Q: What does PBE0 give for O substituting for Cl in BiTeCl (P63mc) (1 in 8)?
A: The theoretical width of the largest electronic gap close to E$_{F}$ is 1.152 eV, the theoretical HOMO-LUMO energy gap ΔE$_{HL}$ is 0.920 eV, the total magnetic moment per cell is 1 Bohr magnetons and the largest local magnetic moment (spin contribution) is 0.389 Bohr magnetons.
Experimentally, undoped BiTeCl (polar hexagonal layered, P63mc) has a band gap of 0.7 eV (optical spectroscopy).

Task: estimate the HSE06@PBE result for LaSi$_{2}$TaO$_{8}$ (I-4m2).
Answer: theoretical width of the largest electronic gap close to E$_{F}$ 4.840 eV and theoretical HOMO-LUMO energy gap ΔE$_{HL}$ 4.840 eV

Q: What does HSEsol give for HgZn7S6Te2 (P3m1)?
A: The theoretical width of the largest electronic gap close to E$_{F}$ is 0.908 eV and the theoretical HOMO-LUMO energy gap ΔE$_{HL}$ is 0.908 eV.

Q: What does r2SCAN give for a neutral O vacancy in rutile HfO2 (P42/mnm) (24-atom cell)?
A: The theoretical width of the largest electronic gap close to E$_{F}$ is 2.672 eV and the theoretical HOMO-LUMO energy gap ΔE$_{HL}$ is 1.474 eV.
As measured, undoped HfO2 (monoclinic, P21/c) has a band gap of 5.31 eV (powder, 300 K, diffuse reflectance).

Task: estimate the optB88-vdW result for a S$_{P}$ center (site 3 of 3) in Al$_{2}$PAs (P3m1) (1/12 substitution).
Answer: theoretical width of the largest electronic gap close to E$_{F}$ 1.164 eV and theoretical HOMO-LUMO energy gap ΔE$_{HL}$ 0.000 eV

Task: estimate the HSE06 result for wadsleyite (Mg2SiO4) (Imma).
Answer: theoretical width of the largest electronic gap close to E$_{F}$ 6.497 eV and theoretical HOMO-LUMO energy gap ΔE$_{HL}$ 6.497 eV
As measured, Mg2SiO4 (forsterite, Pnma) has a band gap of 8.7 eV (300 K, normal-incidence specular reflectance).

Task: estimate the rSCAN result for a Sb$_{Si}$ center (site 2 of 5) in GeSi$_{5}$ (C2/m) (1/30 substitution).
Answer: theoretical width of the largest electronic gap close to E$_{F}$ 0.495 eV and theoretical HOMO-LUMO energy gap ΔE$_{HL}$ 0.000 eV

Q: What does LDA+U give for a Li$_{Be}$ center in beryllium zinc oxide BeZnO$_{2}$ (P3m1) (1/9 substitution)?
A: The theoretical width of the largest electronic gap close to E$_{F}$ is 2.428 eV and the theoretical HOMO-LUMO energy gap ΔE$_{HL}$ is 0.000 eV.

Q: What does PBEsol give for an O$_{i}$ (q = 0) center in high-temperature tetragonal niobyl phosphate (28-atom host supercell)?
A: The theoretical width of the largest electronic gap close to E$_{F}$ is 2.003 eV and the theoretical HOMO-LUMO energy gap ΔE$_{HL}$ is 2.003 eV.

Q: What does LAK give for a V$_{Mg}$ (q = 0) center in magnesium cadmium sulfide MgCdS$_{2}$ (R-3m) (28-atom host supercell)?
A: The theoretical width of the largest electronic gap close to E$_{F}$ is 2.563 eV and the theoretical HOMO-LUMO energy gap ΔE$_{HL}$ is 0.000 eV.

Q: What does revTPSS give for rocksalt silver monobromide?
A: The theoretical width of the largest electronic gap close to E$_{F}$ is 0.774 eV and the theoretical HOMO-LUMO energy gap ΔE$_{HL}$ is 0.774 eV.
As measured, it has a band gap of 2.7 eV (indirect).

Task: estimate the HSEsol result for ZnPS$_{3}$ (C2/m).
Answer: theoretical width of the largest electronic gap close to E$_{F}$ 3.051 eV and theoretical HOMO-LUMO energy gap ΔE$_{HL}$ 3.051 eV
As measured, it has a band gap of 3.3 eV (optical absorption).

Q: What does HSE06@PBE give for cubic zinc(II) sulfide?
A: The theoretical width of the largest electronic gap close to E$_{F}$ is 3.386 eV and the theoretical HOMO-LUMO energy gap ΔE$_{HL}$ is 3.386 eV.
Experimentally, it has a band gap of 3.8 eV (sphalerite, p-type).

Q: What does r2SCAN give for an O$_{N}$ center (site 1 of 4) in HfSi$_{2}$N$_{4}$ (Cc) (4.17% O doping)?
A: The theoretical width of the largest electronic gap close to E$_{F}$ is 2.160 eV and the theoretical HOMO-LUMO energy gap ΔE$_{HL}$ is 0.000 eV.

Q: What does PBE give for a V$_{Se}$ (q = 0) center (site 5 of 5) in Zn$_{6}$SSe$_{5}$ (P3m1) (36-atom host supercell)?
A: The theoretical width of the largest electronic gap close to E$_{F}$ is 1.496 eV and the theoretical HOMO-LUMO energy gap ΔE$_{HL}$ is 1.496 eV.

Task: estimate the PBE0@PBE result for a N$_{O}$ center (site 1 of 2) in GeSiO$_{4}$ (C222$_{1}$) (1/16 substitution) (remark: doubtful).
Answer: theoretical width of the largest electronic gap close to E$_{F}$ 3.764 eV

Q: What does PBE0 give for a V$_{C}$ (q = 0) center in sodium platinum carbide Na$_{2}$PtC$_{2}$ (P-3m1) (30-atom host supercell)?
A: The theoretical width of the largest electronic gap close to E$_{F}$ is 1.643 eV, the theoretical HOMO-LUMO energy gap ΔE$_{HL}$ is 1.643 eV, the total magnetic moment per cell is 2 Bohr magnetons and the largest local magnetic moment (spin contribution) is 0.577 Bohr magnetons.

Task: estimate the PBEsol result for Sn substituting for Ge in GeSi7 (Pmm2) (1 in 4).
Answer: theoretical width of the largest electronic gap close to E$_{F}$ 0.336 eV and theoretical HOMO-LUMO energy gap ΔE$_{HL}$ 0.336 eV

Task: estimate the PBE result for an As$_{Ge}$ center in GeSi$_{2}$ (P-3m1) (1/8 substitution).
Answer: theoretical width of the largest electronic gap close to E$_{F}$ 0.447 eV and theoretical HOMO-LUMO energy gap ΔE$_{HL}$ 0.000 eV

Q: What does PBE0@PBE give for a Zr$_{i}$ (q = 0) center in HfZrO$_{4}$ (hafnium zirconate) (P-4m2) (24-atom host supercell)?
A: The theoretical width of the largest electronic gap close to E$_{F}$ is 3.188 eV and the theoretical HOMO-LUMO energy gap ΔE$_{HL}$ is 2.160 eV.

Task: estimate the PBE0@PBE result for a V$_{S}$ (q = 0) center in Zn$_{4}$SeS$_{3}$ (P-43m) (32-atom host supercell).
Answer: theoretical width of the largest electronic gap close to E$_{F}$ 3.160 eV and theoretical HOMO-LUMO energy gap ΔE$_{HL}$ 3.160 eV

Task: estimate the LDA result for O substituting for F (1-fold site) in SnF4 (I4/mmm) (under +0.8% of biaxial strain in the (001) plane, 25% O).
Answer: theoretical width of the largest electronic gap close to E$_{F}$ 1.404 eV and theoretical HOMO-LUMO energy gap ΔE$_{HL}$ 0.000 eV

Task: estimate the PBEsol result for a V$_{O}$ (q = 0) center (site 4 of 5) in BaTiO$_{3}$ (barium titanium oxide) (C222$_{1}$) (30-atom host supercell) (remark: doubtful: the moment doesn't fit the electron count, so bands are partly filled on this k-mesh).
Answer: theoretical width of the largest electronic gap close to E$_{F}$ 1.847 eV and theoretical HOMO-LUMO energy gap ΔE$_{HL}$ 0.000 eV
As measured, undoped BaTiO3 (tetragonal, P4mm) has a band gap of 3.3 eV.

Task: estimate the PBE0 result for N substituting for O (site 1 of 4) in LuYTa2O8 (C2) (12.5% N) (remark: doubtful).
Answer: theoretical width of the largest electronic gap close to E$_{F}$ 2.942 eV

Q: What does r2SCAN+rVV10 give for Sn3GeO8 (Pmmm)?
A: The theoretical width of the largest electronic gap close to E$_{F}$ is 1.384 eV and the theoretical HOMO-LUMO energy gap ΔE$_{HL}$ is 1.384 eV.

Q: What does PBEsol0 give for 2H-molybdenum(IV) selenide?
A: The theoretical width of the largest electronic gap close to E$_{F}$ is 1.920 eV and the theoretical HOMO-LUMO energy gap ΔE$_{HL}$ is 1.920 eV.
Measurements on it find a band gap of 1.1 eV (n-type).

Q: What does PBE give for a C$_{N}$ center (site 5 of 8) in Si$_{5}$GeN$_{8}$ (Cc) (1/16 substitution)?
A: The theoretical width of the largest electronic gap close to E$_{F}$ is 2.852 eV and the theoretical HOMO-LUMO energy gap ΔE$_{HL}$ is 0.703 eV.

Q: What does HSE06 give for the magnesium cadmium zinc oxide MgCdZn$_{2}$O$_{4}$ (Pm)?
A: The theoretical width of the largest electronic gap close to E$_{F}$ is 2.301 eV and the theoretical HOMO-LUMO energy gap ΔE$_{HL}$ is 2.301 eV.

Q: What does HSEsol give for GeSi$_{3}$ (P3m1)?
A: The theoretical width of the largest electronic gap close to E$_{F}$ is 0.833 eV and the theoretical HOMO-LUMO energy gap ΔE$_{HL}$ is 0.833 eV.

Task: estimate the PBE0@PBE result for a V$_{Sr}$ (q = 0) center in SrCaAsI (Pmm2) (32-atom host supercell).
Answer: theoretical width of the largest electronic gap close to E$_{F}$ 2.023 eV and theoretical HOMO-LUMO energy gap ΔE$_{HL}$ 2.023 eV

Q: What does BLYP give for a B$_{C}$ center (site 2 of 6) in ZrSiC$_{2}$ (P3m1) (1/24 substitution) (remark: doubtful: the moment doesn't fit the electron count, so bands are partly filled on this k-mesh)?
A: The theoretical width of the largest electronic gap close to E$_{F}$ is 0.525 eV and the theoretical HOMO-LUMO energy gap ΔE$_{HL}$ is 0.000 eV.

Task: estimate the RPBE result for an In$_{Sn}$ center in potassium tin chloride KSn$_{2}$Cl$_{5}$ (I4/mcm) (25% In doping).
Answer: theoretical width of the largest electronic gap close to E$_{F}$ 1.704 eV and theoretical HOMO-LUMO energy gap ΔE$_{HL}$ 0.378 eV